First-principles data

TiCaO<sub>3</sub> (R-3); PBEsol+U; volume per atom: 12 A^3/atom [observed: TiCaO3 (Pnma): volume 11.17 Å³/atom (298 K, diffraction)]
P<sub>2</sub>S<sub>3</sub> (Pnma); HSE12; calculated band gap: 1.6 eV
Al<sub>2</sub>PtSr (R3m); PET-OMat-S (machine-learned potential) (remark: without LO-TO splitting); highest-frequency Γ mode without LO–TO splitting: 348 cm-1
Al<sub>3</sub>Li<sub>2</sub>Sr (P6/mmm); SG4; E<sub>form</sub>: -0.2 eV per atom
Mg<sub>3</sub>RbKGeP<sub>4</sub> (P2), +1.2% [001] uniaxial strain; r2SCAN meta-GGA (remark: without LO-TO splitting); highest-frequency Γ mode without LO–TO splitting: 381 cm-1
BiSb<sub>3</sub>Se<sub>4</sub>Te<sub>2</sub> (Cm); vdW-DF2; E<sub>form</sub>: -0.2 eV per atom
Ruddlesden-Popper Ba2SnO4 (I4/mmm); mBEEF; volume per atom: 17 A^3/atom [observed: volume 16.17 Å³/atom (diffraction)]
MgP<sub>2</sub>O<sub>6</sub> (C2/m), lattice fixed to that of MgAs<sub>2</sub>O<sub>6</sub>; HISS+SOC; calculated band gap: 7.8 eV
BeCsAs (P4/nmm); r2SCAN meta-GGA; hole effective mass m<sub>h</sub>* harmonically averaged over directions: 0.287 m0; total-energy difference E − E_C2/m: 165.4 meV atom⁻¹
Mg3Cd2ZnS6 (P3m1); DFT (PBEsol); softest optical mode frequency at q = 0 (negative if unstable): 31.49 cm-1; average ε<sub>∞</sub>: 5.089; mean phonon thermal conductivity κ<sub>ph</sub> at a temperature of 300 K: 7.835 W/mK; κ<sub>L</sub> (⊥ c, 300 K): 9.828 W/mK; Tr(κ<sub>L</sub>)/3 at 300 K with zero isotopic mass variance: 8.082 W/mK; direction-averaged n(0): 2.256
Al<sub>3</sub>AgNi<sub>2</sub> (Cmmm); HSE06 hybrid DFT; bulk modulus B: 145 GPa
CsRbZnTe (F-43m); r²SCAN+D3(BJ)-ATM; E<sub>form</sub>: -0.6 eV per atom
PbIn<sub>2</sub>CaI<sub>6</sub> (R3); DFT-LDA; hole effective mass m<sub>h</sub>* harmonically averaged over directions: 1.925 m0
CdCaBaO<sub>3</sub> (Cmcm); r2SCAN meta-GGA; hole effective mass m<sub>h</sub>* harmonically averaged over directions: 1.911 m0
InCaGeH (P3m1); HSE06 hybrid DFT; calculated band gap: 0.9 eV
Hg<sub>2</sub>CdMg<sub>3</sub>Te<sub>6</sub> (C2/m); DFT (PBEsol) (remark: doubtful); average ε<sub>∞</sub>: 8.500; direction-averaged n(0): 2.916